Simulation summary

compound & space group & case & functional & result & lab value \\
\hline
mercury thallium lead chloride HgTl$_{2}$PbCl$_{4}$ & C2/m, #12 & -2% biaxial strain in the (100) plane & QSGW & computed band gap 3.5 eV & - \\
Ta-Ni compound TaNi$_{2}$ & P6/mmm, #191 & - & rMS-RPBEl & atomic volume 13 Å³ per atom & TaNi2 (I4/mmm): volume 13.11 Å³/atom (diffraction) \\
PbHg$_{4}$Se$_{4}$Te & Imm2, #44 & - & r2SCAN+rVV10 & atomic volume 32 Å³ per atom & - \\
V-W-Ru compound V$_{3}$WRu$_{2}$ & P4/mmm, #123 & - & PET-OMAD-S (machine-learned potential) & C$_{44}$ 95.99 GPa; Poisson's ratio (Hill) 0.330; aggregate compressional wave velocity V$_{P}$ 5.813 km/s; v$_{t}$ (polycrystal) 2.931 km/s; Debye temperature derived from elastic moduli 411.1 K & - \\
BiAg2GaS4 & I-4 & - & r2SCAN+D3(BJ)-ATM & computed smallest direct gap 1.957 eV & - \\
In2SnSi3O11 & P1 & - & HSE06+D3(BJ) & B$_{0}$ 58 GPa & - \\
lead fluoride PbF$_{4}$ & I4$_{1}$/amd, #141 & - & PBEsol & low-frequency dielectric constant 10 & - \\
Zn$_{2}$SSe & R3m, #160 & -1% biaxial strain in the (0001) plane & r2SCAN & atomic volume 21 Å³ per atom & - \\
Li$_{4}$HCl$_{2}$Br & P2/m, #10 & - & HSE06 & computed band gap 5.0 eV & - \\
BiSbSTe$_{2}$ & Cm, #8 & +2% uniaxial strain along [010], other dimensions held & RS-DDH & computed smallest direct gap 0.580 eV & - \\
cadmium tin selenide CdSn$_{2}$Se$_{3}$ & P$\bar{3}$m1, #164 & - & PBEsol & atomic volume 25 Å³ per atom & - \\
W5NbAl2 & P-4m2 & - & PBEsol & ΔE$_{f}$ -0.1 eV/atom & - \\